At the r²SCAN level, cubic NiGe (P2₁3) (remark: without LO-TO splitting) shows a top optical phonon of 244 cm⁻¹.
According to GGA-PBEsol, wurtzite ZnO (P63mc) (+5.4% shear strain between [1-100] and [11-20]) has an energy relative to the unstrained cell of 4.160 meV/atom and a shear stress of 2.075 GPa.
At the mTASK level, AcScSeO6 (P312) shows a mean electron mass of 0.86 electron masses.
At the r2SCAN+D3(BJ)-ATM level, orthorhombic Al₄TiSnO₁₀ (Amm2) shows an energy of formation of -3.01 eV per atom.
According to r²SCAN, B2NP (P-4m2) has a mean electron mass of 0.31 electron masses.
According to SCAN+rVV10, cubic BaGeF₆ (Fm3̄m) has an energy of formation of -3.29 eV per atom.
At the r2SCAN+SOC level, tetragonal YZnSn₂ (P4/nmm) shows a volume of 23.2 Å³ per atom.
In the lab, Ga2O3 (C2/m) shows a volume of 10.44 Å³/atom (273 K, diffraction). At the r²SCAN level, rhombohedral Ga₂O₃ (R3̄) shows a volume of 10.1 Å³ per atom.
According to HSE, monoclinic Ca₆Al₂C (C2/m) has a calculated band gap of 0.00 eV.
At the PBEsol+DMFT level, Nb2PtAl3 (Cmmm) shows a largest lasting moment of a d shell in the paramagnet of 0.081 μB, a largest instantaneous moment of a d shell of 1.726 μB and a mass enhancement of the quasiparticles of 1.095.
According to PET-MAD-S 1.6 (machine-learned potential), cubic Ba₂ZrSnO₆ (Fm3̄m) has a volume of 14.5 Å³ per atom.
At the GGA-PBEsol level, tetragonal Fe₂Co₂PtNi (P4/mmm) shows an elastic constant C13 of 195.5 GPa, an elastic constant C33 of 266.7 GPa, an elastic constant C44 of 131.6 GPa, a largest spin moment on one atom of 2.741 μB and a Poisson's ratio (Hill average) of 0.347.
At the PBEsol+U level, tetragonal EuCa₃Zn₂ (P4mm) shows a net moment of 1.21 μB per atom.
According to PET-MAD-S 1.6 (machine-learned potential), orthorhombic Hf₂ZrTaN₄ (Pmm2) (remark: without LO-TO splitting) has a top optical phonon of 663 cm⁻¹.
According to optPBE-vdW, monoclinic ZnHgO₂ (C2/c) has a calculated band gap of 0.74 eV.
At the r²SCAN level, trigonal Pd₂In₃ (P3̄m1) (-2.4% (0001) biaxial strain) shows a volume of 19.4 Å³ per atom.
According to GGA-PBEsol, WO2 (Fm-3m) (+0.5% biaxial strain in the (001) plane) has a lowest optical phonon at the zone centre (negative if imaginary) of -190.4 cm⁻¹.
According to r2SCAN+rVV10, orthorhombic LaNi₃Cu₂ (Cmmm) has a volume of 14.2 Å³ per atom.
At the GGA-PBEsol level, orthorhombic Ca₄Ag₃AuSb₄ (Imm2) (remark: without LO-TO splitting) shows a top optical phonon of 211 cm⁻¹.
At the r²SCAN level, RuPd (P-3m1) shows a resistivity at 300 K of 11.7 μΩ cm.
According to GGA-PBEsol, monoclinic Sc₂Ge₂S₇ (C2/m) has a bulk modulus of 54 GPa.
At the LDA level, LaScRhSi2 (I-4m2) (remark: doubtful: it includes the strain energy of another functional's geometry) shows an energy of formation of -0.93 eV per atom.
According to GFN1-xTB (tight binding), trigonal SnSi₇ (P3m1) has a volume of 23.1 Å³ per atom.
At the LDA level, cubic ZrNb (Fd3̄m) shows a density of states within about 0.2 eV of the Fermi level of 1.674 states/eV per atom and a mean Fermi velocity of 4.274 10⁵ m/s.
When WO3 (P21/c) is measured, the volume is 13.22 Å³/atom (diffraction). At the HSE12s+SOC level, orthorhombic WO₃ (Pnma) (remark: doubtful) shows a volume of 13.3 Å³ per atom.
According to r²SCAN, orthorhombic LaSeCl (Pnma) has a calculated band gap of 1.71 eV.
At the r2SCAN+rVV10 level, trigonal ZrSnS₂Se₂ (P3̄m1) shows a density of 4.940 g/cm³, a mean distance to the nearest neighbour of 2.634 Å, a lattice constant a of 3.726 Å, a lattice constant c of 12.08 Å and a mean distance from the Zr site to its 6 nearest neighbours of 2.679 Å.
At the r²SCAN level, triclinic Pd₂AlGaTe₈ (P1̄) (remark: doubtful: this method may have relaxed the cell to another structure than the given one) shows a volume of 26.2 Å³ per atom.
At the DSH level, triclinic CsSiSe₃ (P1̄) shows a calculated smallest direct gap of 3.216 eV.
According to HSE, MgAlGaSnAs4 (I-4) has a volume of 25.2 Å³ per atom.
According to PET-OMAD-S+D3(BJ) (machine-learned potential), orthorhombic H₅NBr₂ (Imm2) (at a pressure of 6 GPa) has a volume of 11.8 Å³ per atom.
At the rev-vdW-DF2 level, trigonal TaNbCSe₂ (P3m1) shows an energy of formation of -0.86 eV per atom.